Relaxed structures from a DFT study of N on O's site in ZrO2 (P21/c)

They can include metastable forms and reference structures, such as a clean host or a free molecule. Learned potentials proposed many of the starting structures, and made any amorphous part.

A periodic cell (NO47Zr24, charge +1), relaxed in r2SCAN with forces of up to 0.40 eV/Å left:
72
Lattice="6.0144 -5.2253 -5.2696 6.0144 5.2253 -5.2696 3.4302 0 10.5104" pbc="T T T"
O 8.508 0.874 -7.09
Zr 10.225 -0.25 -6.802
Zr 7.341 -2.82 -6.383
Zr 7.347 2.397 -6.369
O 9.075 -1.754 -6.089
O 10.828 1.242 -5.357
O 6.261 -1.263 -5.158
O 11.411 -1.281 -5.172
O 6.261 3.999 -5.144
O 8.121 -3.501 -4.508
O 8.062 1.783 -4.389
Zr 9.844 -2.412 -4.164
Zr 9.781 2.872 -4.135
Zr 6.912 -4.947 -3.762
Zr 12.073 0.199 -3.753
Zr 6.908 0.199 -3.742
O 8.665 -0.853 -3.483
O 5.347 -3.911 -2.727
O 10.453 1.322 -2.731
O 5.366 1.361 -2.748
O 11.006 -1.351 -2.552
O 5.792 -1.344 -2.533
O 5.837 3.913 -2.512
O 12.793 0.83 -1.81
O 2.513 0.882 -1.83
N 7.956 -3.85 -1.704
O 7.633 0.732 -1.724
Zr 9.46 -0.169 -1.62
Zr 4.238 -0.18 -1.532
Zr 14.551 -0.218 -1.546
O 8.36 -2.48 -1.175
Zr 6.259 -2.826 -1.096
Zr 6.499 2.409 -1.111
O 3.066 -1.725 -0.787
O 8.217 3.526 -0.845
O 4.918 1.285 -0.128
O 10.069 1.275 -0.138
O 10.379 -1.277 0.03
O 5.372 -1.238 0.113
O 12.393 1.735 0.801
O 7.235 1.79 0.815
O 7.117 -3.397 0.889
Zr 8.941 -2.508 1.093
Zr 8.984 2.843 1.086
Zr 6.093 0.23 1.501
Zr 11.173 0.204 1.49
O 7.838 -0.858 1.685
O 12.915 -0.883 1.78
O 7.818 4.397 1.774
O 2.587 -0.817 1.89
O 9.614 -3.887 2.506
O 4.541 1.341 2.509
O 9.629 1.344 2.486
O 4.971 -1.359 2.725
O 10.125 -1.355 2.706
O 10.118 3.875 2.735
O 6.829 0.845 3.432
Zr 8.565 -0.212 3.691
Zr 3.46 -0.206 3.759
Zr 5.645 2.381 4.148
Zr 5.64 -2.835 4.152
O 7.382 -1.756 4.401
O 7.368 3.471 4.417
O 9.198 -3.941 5.135
O 9.21 1.268 5.117
O 4.123 1.222 5.193
O 4.562 -1.289 5.37
O 6.399 1.754 6.069
Zr 8.094 -2.389 6.327
Zr 8.126 2.844 6.35
Zr 5.217 0.21 6.782
O 6.934 -0.867 7.054

A periodic cell (NO47Zr24, charge +3), relaxed in r2SCAN with forces of up to 0.24 eV/Å left:
72
Lattice="6.0144 -5.2253 -5.2696 6.0144 5.2253 -5.2696 3.4302 0 10.5104" pbc="T T T"
O 8.519 0.865 -7.092
Zr 10.205 -0.281 -6.796
Zr 7.344 2.379 -6.379
Zr 7.329 -2.821 -6.316
O 9.067 -1.785 -6.036
O 10.809 1.253 -5.348
O 11.419 -1.269 -5.185
O 6.229 3.944 -5.177
O 6.26 -1.274 -5.131
O 8.044 1.784 -4.387
O 8.072 -3.493 -4.298
Zr 9.871 -2.406 -4.151
Zr 9.737 2.883 -4.126
Zr 12.093 0.208 -3.785
Zr 6.896 0.202 -3.731
O 8.675 -0.836 -3.47
O 5.385 -3.937 -2.706
O 10.491 1.349 -2.748
O 5.353 1.351 -2.732
O 11.025 -1.322 -2.557
O 5.774 -1.342 -2.52
O 5.83 3.898 -2.532
O 12.866 0.939 -1.932
N 8.059 -3.635 -1.776
O 2.49 0.872 -1.762
O 7.652 0.755 -1.734
Zr 14.532 -0.236 -1.566
Zr 9.5 -0.093 -1.639
O 8.353 -2.419 -1.54
Zr 4.218 -0.159 -1.513
Zr 6.15 -2.798 -1.087
Zr 6.508 2.407 -1.107
O 3.058 -1.732 -0.774
O 8.211 3.58 -0.831
O 4.927 1.29 -0.106
O 10.104 1.294 -0.145
O 10.311 -1.286 0.045
O 5.363 -1.252 0.126
O 7.272 -3.506 0.588
O 12.43 1.688 0.781
O 7.269 1.763 0.794
Zr 8.993 2.84 1.082
Zr 9.024 -2.492 1.204
Zr 0.804 0.143 1.441
Zr 6.108 0.239 1.504
Zr 11.19 0.209 1.499
O 7.794 -0.944 1.72
O 12.897 -0.923 1.817
O 7.799 4.366 1.785
O 2.568 -0.794 1.923
O 9.639 -3.895 2.543
O 4.542 1.341 2.521
O 9.636 1.323 2.479
O 10.126 -1.375 2.749
O 4.974 -1.349 2.734
O 10.104 3.866 2.731
O 6.838 0.869 3.422
Zr 8.56 -0.207 3.716
Zr 3.538 -0.245 3.756
Zr 5.634 2.385 4.144
Zr 5.675 -2.825 4.16
O 7.379 -1.725 4.45
O 7.306 3.52 4.451
O 9.191 -3.971 5.141
O 9.197 1.261 5.123
O 4.061 1.247 5.182
O 4.582 -1.279 5.37
O 6.364 1.734 6.068
Zr 8.095 -2.385 6.347
Zr 8.087 2.802 6.351
Zr 5.212 0.194 6.804
O 6.913 -0.881 7.089
